Calculated properties

1. LiCdBi (space group Cmcm): r²SCAN+rVV10 density of electronic states g(E) within roughly 0.2 eV on either side of the Fermi level 0.392 states/eV per atom
2. LiIn₂BiSe₂ (space group I4̄m2, tetragonal): r²SCAN+SOC density of electronic states g(E) within roughly 0.2 eV on either side of the Fermi level 0.025 states/eV per atom
3. SnO2 (space group I4/m): MVS calculated E_g (direct) 3.112 eV [measured: SnO2 (rutile, P42/mnm): band gap = 3.8 eV (powder, UV-vis-NIR diffuse reflectance)]
4. Mo₂Co₅NiAl₄ (space group I4/mmm, tetragonal): DFT (PBEsol) B_0 218 GPa
5. BeAg2SnSe4 (space group I-42m): PET-MAD-S 1.6 (machine-learned potential) formation energy per atom -0.43 eV per atom
6. MgZnO₂ (space group P3m1, trigonal): rigid-ion Morse (force field) relative energy E_rel (reference: C2/m structure) 95.37 meV per atom
7. Ta₂Mn (space group I4/mmm, tetragonal): HSE06 hybrid DFT frequency of the lowest Γ-point optical mode (negative values denote imaginary frequencies) 149.8 cm-1
8. CuZnAs (space group P6₃mc, hexagonal): HSE06 hybrid DFT (remark: doubtful) calculated E_g (direct) 0.259 eV
9. NaSbSe₂ (space group R3̄m, rhombohedral): HSE06 hybrid DFT calculated E_g (direct) 1.488 eV [measured: NaSbSe2 (Fm-3m): band gap = 1.3 eV (298 K, approximate)]
10. PdPbS (space group Pca2₁, orthorhombic), at the lattice parameters of PdSnS: r2SCAN meta-GGA B_0 124 GPa
11. YBiO₂Se (space group Cmcm, orthorhombic), +2.4% biaxial strain in (100), no Poisson relaxation: M06-SX calculated E_g (direct) 2.822 eV
12. C₄H₈CuN₂O₄ (space group P2₁/c, monoclinic), external pressure of 2 GPa: r²SCAN+D3(BJ) magnetization M 0.05 μB/atom
13. Ca₂AgSbS₄ (space group Imma, orthorhombic), Imma site ordering, fraction of unlike pairs = 62%: r2SCAN meta-GGA volume per atom 22.1 A^3/atom
14. Sn₃SiO₈ (space group C222, orthorhombic): DFT (PBEsol) Debye temperature Θ_D from the average sound velocity 473.5 K
15. Zn₄TeSSe₂ (space group Cm, monoclinic): Stillinger-Weber (force field) polycrystalline shear wave velocity 2.571 km/s, Debye temperature Θ_D from the average sound velocity 298.8 K
16. Pb₅Hf₃Ti₂O₁₅ (space group R3m, rhombohedral), external pressure of 15 GPa: HSE06 hybrid DFT calculated electronic band gap 3.75 eV
17. CTe₂ (carbon ditelluride) (space group Pbcn, orthorhombic), biaxially strained by -1.6% in the (001) plane: r²SCAN+D3(BJ) harmonic average of the effective mass of holes over crystal directions 0.347 m0, strain energy E_s 0.826 meV per atom, mean in-plane stress σ_∥ (positive = tensile) -0.245 GPa
18. Au2PBi (space group I-42d): PET-OMAD-S (machine-learned potential) formation energy per atom 0.08 eV per atom
19. In₃GaTe₄, 2D form: HSE06@PBE calculated electronic band gap 1.93 eV
20. Ca₂NiLi₃Ga₄ (space group P4̄m2, tetragonal): HSE06 hybrid DFT density of electronic states g(E) within roughly 0.2 eV on either side of the Fermi level 0.405 states/eV per atom
21. NbW₅Mo₂ (space group I4/mmm, tetragonal): MS-B86bl density of electronic states g(E) within roughly 0.4 eV on either side of the Fermi level 0.449 states/eV per atom
22. Mg₂V₂O₇ (magnesium pyrovanadate) (space group P1̄, triclinic): r²SCAN+D3(BJ) (remark: doubtful) harmonic average of the effective mass of holes over crystal directions 3.054 m0
23. LaCuO3 (space group Pm-3m), at 16 GPa: DFT-LDA density of electronic states g(E) within roughly 0.2 eV on either side of the Fermi level 0.201 states/eV per atom
24. CaLa₂CoO₆ (space group R3̄, rhombohedral): MACE-MPA-0 (machine-learned potential) volume per atom 13.2 A^3/atom